We ran GGA-PBEsol on NbWC in #129 and found that its resistivity at 300 K is 24.6 μΩ cm.
When Ta in Im-3m (+1% biaxial strain in the (001) plane) is calculated with r²SCAN, the resistivity at 300 K is 15.2 μΩ cm. In experiments on unstrained Ta (Im-3m), the resistivity is 12.3 μΩ cm (298 K, electrical conductivity).
We ran GGA-PBEsol on AgAl<sub>4</sub> in #87 and found that its resistivity at 300 K is 6.4 μΩ cm.
We ran GGA-PBEsol on W2AgPt in Pmm2 (on the lattice of W2IrPt) and found that its resistivity at 300 K is 19.7 μΩ cm.
When CsCl-type ZrOs is calculated with r²SCAN, the resistivity at 300 K is 4.2 μΩ cm.
When ordered Ta<sub>0.5</sub>Nb<sub>0.5</sub>Mo in #225 is calculated with GGA-PBEsol, the resistivity at 300 K is 4.2 μΩ cm.
When GeP<sub>3</sub> in #166 is calculated with GGA-PBEsol, the resistivity at 300 K is 24.7 μΩ cm.
When Ti2Cd in I4/mmm is calculated with GGA-PBEsol, the resistivity at 300 K is 36.6 μΩ cm.
When Pt<sub>2</sub>Si in #139 (P = 2 GPa) is calculated with GGA-PBEsol, the resistivity at 300 K is 4.1 μΩ cm. As measured, Pt2Si (I4/mmm) has a resistivity of 35.2 μΩ cm (film, 295 K, four-point probe).
When V<sub>2</sub>AlC MAX phase is calculated with GGA-PBEsol, the resistivity at 300 K is 16.7 μΩ cm. Experimentally, it has a resistivity of 80 μΩ cm (polycrystal, 295 K, four-probe).
We ran r²SCAN on antiperovskite La3AlN in Pm-3m and found that its resistivity at 300 K is 41.1 μΩ cm.
When delta-TiH<sub>2</sub> in #225 (biaxial ε<sub>∥</sub> = -3%, (001) plane) is calculated with GGA-PBEsol (remark: doubtful), the resistivity at 300 K is 26.2 μΩ cm. Experimentally, unstrained TiH2 (Fm-3m) has a resistivity of 71 μΩ cm (polycrystal, 298 K, AC impedance at 10 Hz).